Simulation summary

1. Ruddlesden-Popper Sr2TiO4 (space group I4/mmm, tetragonal), biaxially strained by +1.5% in the (110) plane: rigid-ion Morse (force field) volume per atom 14.1 Å^3/atom [expt.: unstrained Sr2TiO4 (I4/mmm): volume 13.58 Å³/atom (diffraction)]
2. LaCu2BiO2Te2 (space group P4mm, tetragonal): SevenNet-l3i5 (machine-learned potential) volume per atom 20.5 Å^3/atom
3. Na2GeClBr3 (space group Immm, orthorhombic): HSE06 hybrid DFT volume per atom 30.9 Å^3/atom
4. Hf3ZnN (space group Pm-3m, cubic): HSE06 hybrid DFT volume per atom 16.8 Å^3/atom
5. HfTi2InB (space group P4/mmm): r2SCAN+SOC volume per atom 17.2 Å^3/atom
6. MgYCu2 (space group Fm-3m, cubic): PET-MAD-S 1.6 (machine-learned potential) volume per atom 18.3 Å^3/atom
7. Ca2PtGaO6 (space group R-3, rhombohedral): MACE-MPA-0 (machine-learned potential) volume per atom 11.8 Å^3/atom
8. ZrMoRu (space group I4mm, tetragonal): PET-OMat-S (machine-learned potential) volume per atom 17.1 Å^3/atom